Simulation summary

Ba1 Cu1 [P6₃/mmc, no. 194]
functional: linear response in PBEsol
electron-phonon coupling λ: 0.19

Ag2 Ca1 Na1 Te4 [I4mm, no. 107]
functional: linear response in PBEsol
electron-phonon coupling λ: 0.36

Na1 Pd3 Sb2 [P6mm, no. 183]
functional: linear response in PBEsol
electron-phonon coupling λ: 0.56

Au1 Br1 Te2 [Cmcm, no. 63]
functional: linear response in PBEsol
electron-phonon coupling λ: 0.10

Os1 Zr2 [I4/mcm, no. 140]
functional: linear response in PBEsol
electron-phonon coupling λ: 0.51

Li3In [Fm-3m]
functional: linear response in PBEsol
electron-phonon coupling λ: 0.53

Ag1 In4 Na1 Sn1 [P4/mmm, no. 123]
functional: linear response in PBEsol
electron-phonon coupling λ: 0.83

WReB [Ima2]
functional: linear response in PBEsol
electron-phonon coupling λ: 0.72

B2 C1 Ce1 Co2 [I4/mmm, no. 139]
functional: linear response in PBEsol
electron-phonon coupling λ: 0.24

K1 Pb2 [Fd-3m, no. 227]
functional: linear response in PBEsol
electron-phonon coupling λ: 0.74

Ti2CP [P63/mmc]
functional: linear response in PBEsol
electron-phonon coupling λ: 0.66

B2 Lu1 Rh3 [P6/mmm, no. 191]
functional: linear response in r2SCAN
electron-phonon coupling λ: 0.95

Th2IrSi3 [Imm2]
functional: linear response in PBEsol
electron-phonon coupling λ: 0.41

Pb1 Se1 Th1 [P4/nmm, no. 129]
functional: linear response in PBEsol
electron-phonon coupling λ: 0.22

Ra3BaPt2 [R3m]
functional: linear response in PBEsol
electron-phonon coupling λ: 0.14

As1 B1 Nb2 [P6₃/mmc, no. 194]
functional: linear response in PBEsol
electron-phonon coupling λ: 0.30

AcTh2BiSb2 [P-3m1]
functional: linear response in PBEsol
electron-phonon coupling λ: 0.27

CaNi2Ge2 [I4/mmm]
functional: linear response in PBEsol
electron-phonon coupling λ: 0.40

Be1 Cu3 Li2 [P4/mmm, no. 123]
functional: linear response in PBEsol
electron-phonon coupling λ: 0.32

hexagonal NbB₂
functional: linear response in PBEsol
electron-phonon coupling λ: 0.69
measured: electron–phonon coupling constant = 0.36 (polycrystal, by McMillan's formula, McMillan formula from calorimetric Tc and Debye temperature)

Tc1 Ti4 [Cmcm, no. 63]
functional: linear response in r2SCAN
electron-phonon coupling λ: 0.65

Cu1 Si2 Zr1 [P4/nmm, no. 129]
functional: linear response in r2SCAN
electron-phonon coupling λ: 0.38

Al2 La1 Zn2 [I4/mmm, no. 139]
functional: linear response in PBEsol
electron-phonon coupling λ: 0.26

CaGa2 [P63/mmc]
functional: linear response in PBEsol
electron-phonon coupling λ: 0.13

CaCu5-type SrPt₅
functional: linear response in PBEsol
electron-phonon coupling λ: 0.29

Ti5ON4 [R-3m]
functional: linear response in PBEsol
electron-phonon coupling λ: 1.10

Ag2 Ra1 [I4₁/amd, no. 141]
functional: linear response in PBEsol
electron-phonon coupling λ: 0.26

NiAs-type NbS [P6₃/mmc, no. 194]
functional: linear response in PBEsol
electron-phonon coupling λ: 1.09

Cd1 Ti2 [I4/mmm, no. 139]
functional: linear response in PBEsol
electron-phonon coupling λ: 0.40

B1 Ru2 Zn1 [Amm2, no. 38]
functional: linear response in r2SCAN
electron-phonon coupling λ: 0.27

C4 Nb3 Zr1 [P-3m1, no. 164]
functional: linear response in PBEsol
electron-phonon coupling λ: 0.86

B2 LiPd
functional: linear response in PBEsol
electron-phonon coupling λ: 0.14